Calculated properties

Q: What does r2SCAN+D4 give for (CH5N)(C2N2S4) in P1?
A: The ΔEf is 0.1 eV per atom.

Task: estimate the r2SCAN result for tetragonal V2Se in P4/nmm (remark: the magnetic order is undecided).
Answer: maximum magnetic moment on an individual atom 0.86 Bohr magnetons, μ_0M_s 0.00 T and absolute value of the spin polarization at EF 0.0 %

Q: What does r2SCAN give for NiV2N2 in I4/mmm?
A: The bulk modulus K is 227 GPa.

Task: estimate the r2SCAN+rVV10 result for monoclinic As4TeSe2 in Cm.
Answer: ΔEf 0.0 eV per atom

Q: What does PBE give for double perovskite MnZnGd2O6?
A: The maximum magnetic moment on an individual atom is 6.78 Bohr magnetons, the μ_0M_s is 1.11 T and the lowest energy among non-FM spin configurations, referenced to FM is -8 meV per magnetic atom.

Task: estimate the HSE06 result for orthorhombic ThCr6O8 in Cmmm.
Answer: volume 12 Å³ per atom

Task: estimate the r2SCAN result for orthorhombic CoSi2 in Pnma.
Answer: density ρ 5.36 g/cm³, ΔE vs. competing phases 275 meV atom⁻¹, atomization energy per atom 4.81 eV per atom and DOS(EF) 0.55 per eV per atom
Experimentally, CoSi2 (Fm-3m) has a density of 4.9 g/cm³ (300 K) and a cohesive energy of 341.1 kcal/mol (latent heat of sublimation).

Task: estimate the LDA against the same structure result for tetragonal Bi2Pd (compare: structure).
Answer: ΔE (LDA) relative to the lower-lying structure reported for this attempt 52 meV atom⁻¹

Q: What does r2SCANh give for La2NH3 in P-3m1?
A: The ΔEf is -1.0 eV per atom.

Task: estimate the r2SCAN result for orthorhombic SrP2N4 in Ima2.
Answer: ΔEf -1.0 eV per atom

Task: estimate the r2SCAN result for orthorhombic CuCoMgGd6 in Immm.
Answer: volume 27 Å³ per atom

Task: estimate the r2SCANh result for rhombohedral VMnF6 in R-3.
Answer: calculated lowest direct bandgap 1.71 eV and density ρ 3.46 g/cm³

Task: estimate the r2SCAN+U result for triclinic CoO in P1.
Answer: ΔEf -1.2 eV per atom
As measured, CoO (Fm-3m) has a formation enthalpy of -237.9 kJ/mol.

Task: estimate the r2SCAN+rVV10 result for P5N5Br10 in P1.
Answer: volume 26 Å³ per atom
Experimentally, P5N5Br10 (Pnma) has a volume of 26.67 Å³/atom (diffraction).

Q: What does r2SCAN+U give for triclinic V4Li5O9 in P1?
A: The volume is 9 Å³ per atom.

Task: estimate the r2SCAN result for Ta5NiP2 in Ima2.
Answer: total magnetic moment per atom 0.0 μ_B/atom

Q: What does r2SCAN+D4 give for rhombohedral BiAg3S3 in R-3?
A: The volume is 24 Å³ per atom.

Q: What does r2SCAN+rVV10 give for trigonal Si2B11O10S7 in P-3?
A: The bulk modulus K is 45 GPa.

Task: estimate the the free ion's multiplets result for B-type Eu2O3.
Answer: effective magnetic moment of the free f ion at room temperature 3.1 Bohr magnetons

Task: estimate the PBE result for tetragonal SnAuPdLaGe in P4/nmm.
Answer: ΔEf -0.7 eV per atom

Q: What does r2SCAN+rVV10 give for tetragonal Mn4OSe3 in P-4m2?
A: The ΔEf is -1.1 eV per atom.

Q: What does r2SCAN give for Ni5ZnGa2 in Pmm2?
A: The shear elastic modulus is 55.2 GPa and the Young's modulus is 151 GPa.

Task: estimate the r2SCAN result for cubic TcReTi2 in Fm-3m.
Answer: volume 15 Å³ per atom

Q: What does r2SCAN give for K2NaCu3P2 in R3m?
A: The minimum vertical gap Eg,dir of the model's initial r²SCAN bands is 1.16 eV.